First-principles data

YPd₂Al [P6₃/mmc, No. 194] / PET-MAD-S 1.6 (machine-learned potential) / Hill shear modulus: 39.93 GPa / Young's modulus (Voigt–Reuss–Hill average): 106.2 GPa / C11: 165.7 GPa / C12: 89.89 GPa / C13: 70.82 GPa / C33: 145.2 GPa
NiTa₂Br₁₂ [P1̄, No. 2] / rVV10 / Hill shear modulus: 14.10 GPa / Young's modulus (Voigt–Reuss–Hill average): 35.30 GPa / highest spin magnetic moment among all atomic sites: 1.366 Bohr magnetons / Voigt-Reuss-Hill Poisson ratio ν_VRH: 0.252
titanium dioxide-II [Pbcn, No. 60] / DFT (PBEsol) / Hill shear modulus: 88.33 GPa / Young's modulus (Voigt–Reuss–Hill average): 234.0 GPa / Voigt-Reuss-Hill Poisson ratio ν_VRH: 0.325 / isotropic aggregate V_P: 8.845 km s⁻¹ / shear sound speed (polycrystalline): 4.507 km s⁻¹; vs measured: TiO2 (P42/mnm): transverse speed of sound = 5.14 km/s (Voigt-Reuss-Hill average of measured elastic constants); TiO2 (phase not stated): shear modulus = 113 GPa (polycrystal, 298 K), Young's modulus = 283 GPa (298 K, isotropic average from single-crystal elastic constants); TiO2 (rutile, P42/mnm): Poisson's ratio = 0.28, longitudinal speed of sound = 9.262 km/s (single crystal, 298 K, Hill average from single-crystal constants, ultrasonic pulse)
Y₂CN₂O₂ [P6₃/mmc, No. 194] / MACE-MPA-0 (machine-learned potential) / Hill shear modulus: 38.93 GPa / Young's modulus (Voigt–Reuss–Hill average): 105.4 GPa / C11: 165.7 GPa / C12: 93.83 GPa / C13: 80.60 GPa / C33: 248.4 GPa
ordered In₀.₂Al₀.₈Sb₀.₈As₀.₂ [I4̄, No. 82] / PET-OMAD-S+D3(BJ) (machine-learned potential) / Hill shear modulus: 26.82 GPa / Young's modulus (Voigt–Reuss–Hill average): 69.40 GPa / C11: 85.61 GPa / C12: 38.01 GPa / C13: 44.51 GPa / C33: 80.16 GPa
PbGe₄O₉ (lead tetragermanate) [C2, No. 5] / MACE-MPA-0 (machine-learned potential) / Hill shear modulus: 45.17 GPa / Young's modulus (Voigt–Reuss–Hill average): 118.7 GPa / Voigt-Reuss-Hill Poisson ratio ν_VRH: 0.314 / isotropic aggregate V_P: 5.380 km s⁻¹ / shear sound speed (polycrystalline): 2.804 km s⁻¹ / Θ_D (elastic): 394.8 K
LuTaS₄ [P2/m, No. 10] / r2SCAN+D3(BJ) / Hill shear modulus: 27.16 GPa / Young's modulus (Voigt–Reuss–Hill average): 65.69 GPa / Voigt-Reuss-Hill Poisson ratio ν_VRH: 0.209
In3CdBi [P21/m] / SevenNet-l3i5 (machine-learned potential) (remark: doubtful: it relaxed to a cell whose proportions differ from the given one's by over 8%) / Hill shear modulus: 3.83 GPa / Young's modulus (Voigt–Reuss–Hill average): 11.04 GPa / Voigt-Reuss-Hill Poisson ratio ν_VRH: 0.441 / isotropic aggregate V_P: 2.169 km s⁻¹ / shear sound speed (polycrystalline): 0.704 km s⁻¹ / Θ_D (elastic): 78.01 K
Li₂NiIn [F4̄3m, No. 216] / PET-OMat-S (machine-learned potential) / Hill shear modulus: 25.49 GPa / Young's modulus (Voigt–Reuss–Hill average): 66.53 GPa / C11: 73.13 GPa / C12: 48.67 GPa / C44: 41.50 GPa / Voigt-Reuss-Hill Poisson ratio ν_VRH: 0.305
MoNi8 [I4/mmm] / PET-OMat-S (machine-learned potential) / Hill shear modulus: 93.04 GPa / Young's modulus (Voigt–Reuss–Hill average): 243.2 GPa / C11: 364.4 GPa / C12: 93.50 GPa / C13: 172.8 GPa / C33: 283.9 GPa
MgNiC₂O₆ [R3̄, No. 148] / MACE-MPA-0 (machine-learned potential) / Hill shear modulus: 66.60 GPa / Young's modulus (Voigt–Reuss–Hill average): 167.3 GPa / C11: 257.2 GPa / C12: 77.42 GPa / C13: 58.69 GPa / C33: 158.9 GPa
Hf3Rh [Cmcm] / PET-OMat-S (machine-learned potential) / Hill shear modulus: 35.71 GPa / Young's modulus (Voigt–Reuss–Hill average): 97.73 GPa / Voigt-Reuss-Hill Poisson ratio ν_VRH: 0.368 / isotropic aggregate V_P: 3.587 km s⁻¹ / shear sound speed (polycrystalline): 1.637 km s⁻¹ / Θ_D (elastic): 202.8 K